{"compound": "dhcp Pd", "space_group": "P6_3/mmc", "system": "-1.6% uniaxial strain along [11-20]", "method": "MEAM (force field)", "minimum optical phonon frequency ω_min at the Γ point (imaginary modes negative) [cm^-1]": 60.17}
{"compound": "tetragonal Li4In3Ga", "space_group": "P4/mmm", "method": "r²SCAN", "volume per atom [Å³ per atom]": 18.2}
{"compound": "hexagonal Rh", "space_group": "P6_3/mmc", "system": "+2% biaxial strain in the (0001) plane, other dimensions held", "expt.": "Rh (Fm-3m): product of resistivity and mean free path = 4.5 10⁻¹⁶ Ω m² (film, by Fuchs' model, Fuchs-Sondheimer fit of resistivity against thickness); unstrained Rh (Fm-3m): plasma energy = 4.16 eV (from infrared Drude fit, optical), plasma energy = 5.19 eV (from infrared Drude fit, optical)", "method": "PBEsol", "DOS near E_F (about ±0.2 eV) [states/eV per atom]": 1.568, "mean magnitude of the group velocity on the Fermi surface [10⁵ m/s]": 3.909, "intraband plasma frequency ω_p (isotropic average) [eV]": 7.832, "ω_p (basal plane) [eV]": 7.784, "Drude ħω_p (c-axis component) [eV]": 7.926, "directionally averaged resistivity–mean free path product [10⁻¹⁶ Ω m²]": 4.083}
{"compound": "orthorhombic HfTaGe", "space_group": "Fmmm", "method": "r²SCAN+SOC", "computed band gap E_g [eV]": 0.00}
{"compound": "tetragonal Li5CuO2Te", "space_group": "P4/mmm", "method": "r²SCAN", "volume per atom [Å³ per atom]": 14.5}
{"compound": "hexagonal Ba3B2Sn3O12", "space_group": "P-62m", "method": "SevenNet-0 (machine-learned potential)", "minimum optical phonon frequency ω_min at the Γ point (imaginary modes negative) [cm^-1]": 47.53}
{"compound": "Li3NbO4", "space_group": "I4/mmm", "method": "LDA", "computed band gap E_g [eV]": 1.11}
{"compound": "C15 NbCr2", "space_group": "Fd-3m", "system": "+0.8% uniaxial strain along [001]", "method": "AM05", "DOS near E_F (about ±0.2 eV) [states/eV per atom]": 1.164, "energy difference ΔE with respect to the unstrained lattice [meV/atom]": 0.446, "uniaxial stress (+ tensile, − compressive) [GPa]": 1.383}
{"compound": "monoclinic LaY3Se8", "space_group": "Cm", "method": "PBEsol", "remark": "doubtful: the cell and its end members may not have kept one structure", "mixing energy relative to LaSe2 and YSe2 in the C2/m structure [meV/atom]": 13.53}
{"compound": "monoclinic Ca2N2F", "space_group": "C2/c", "system": "on the lattice of Ba2N2F", "method": "r²SCAN", "remark": "without LO-TO splitting", "highest-frequency Γ mode without LO–TO splitting [cm^-1]": 1150}
{"compound": "tetragonal Ag2SbAlTe4", "space_group": "I-4", "method": "BEEF-vdW", "volume per atom [Å³ per atom]": 35.7}
{"compound": "hexagonal SrPt2Hg3", "space_group": "P6/mmm", "system": "+2.25% shear strain between [0001] and [11-20]", "method": "r²SCAN", "DOS near E_F (about ±0.2 eV) [states/eV per atom]": 0.381, "energy difference ΔE with respect to the unstrained lattice [meV/atom]": 1.237, "tangential stress [GPa]": 0.745}
{"compound": "NbCoSi", "space_group": "F-43m", "method": "AM05", "bulk modulus B_0 [GPa]": 209}
{"compound": "tetragonal GeTe2", "space_group": "I4/mmm", "method": "r²SCAN+rVV10", "remark": "without LO-TO splitting", "highest-frequency Γ mode without LO–TO splitting [cm^-1]": 179}
{"compound": "triclinic Cd5HgS6", "space_group": "P1", "method": "rVV10", "volumetric mass density [g/cm^3]": 5.745, "mean nearest-neighbour distance [Å]": 2.519, "unit-cell edge length a [Å]": 4.071, "b-axis lattice constant [Å]": 7.032, "cell parameter along the c axis [Å]": 10.35, "average nearest-neighbor distance around Hg (CN = 2) [Å]": 2.459}
{"compound": "hexagonal YZrNi4Al2", "space_group": "P-6m2", "method": "HSE06", "bulk modulus B_0 [GPa]": 124}
{"compound": "AgIn2AsSe2", "space_group": "I-4m2", "method": "PET-OMat-S (machine-learned potential)", "elastic stiffness constant C44 [GPa]": 23.13, "isotropic Poisson ratio (VRH)": 0.329, "longitudinal sound speed in the polycrystalline material [km s⁻¹]": 3.548, "aggregate shear-wave velocity V_S [km s⁻¹]": 1.792, "θ_D from elastic constants [K]": 194.1}
{"compound": "zircon-type HfSiO4", "system": "+1% biaxial strain in the (110) plane", "expt.": "unstrained HfSiO4 (I41/amd): volume = 10.73 Å³/atom (diffraction)", "method": "LDA", "volume per atom [Å³ per atom]": 10.6}
{"compound": "Ga2AlSb3", "space_group": "I-4m2", "method": "PBEsol on HSE06 bands + SOC", "electron mobility (directional average, 300 K) [cm² V⁻¹ s⁻¹]": 13010, "electron mobility perpendicular to the c axis at 300 K [cm² V⁻¹ s⁻¹]": 13450, "c-axis electron mobility at 300 K [cm² V⁻¹ s⁻¹]": 12120, "directionally averaged hole mobility at 300 K [cm² V⁻¹ s⁻¹]": 758.9, "hole mobility perpendicular to the c axis at 300 K [cm² V⁻¹ s⁻¹]": 766.2, "c-axis hole mobility at 300 K [cm² V⁻¹ s⁻¹]": 744.4}
{"compound": "CsAgSnCl6", "space_group": "P312", "method": "HSE06", "E_f [eV per atom]": -1.23}
{"compound": "CsMgN3O6", "space_group": "R3", "method": "HSE06", "computed band gap E_g [eV]": 4.80}
{"compound": "orthorhombic Cd2HgS2Te", "space_group": "Imm2", "system": "+1.5% biaxial strain in the (010) plane", "method": "MVS", "computed band gap E_g [eV]": 1.35}
{"compound": "hexagonal CdZnSSe", "space_group": "P6_3mc", "expt.": "Cd0.5Zn0.5S0.5Se0.5 (wurtzite, P63mc): band gap = 2.45 eV (film, 300 K, optical transmission)", "method": "M05-2X", "computed minimum vertical band gap [eV]": 4.539}
{"compound": "trigonal InAl3SbAs3", "space_group": "P3m1", "system": "-1.5% biaxial strain in the (10-10) plane", "method": "r²SCAN+SOC", "volume per atom [Å³ per atom]": 25.3}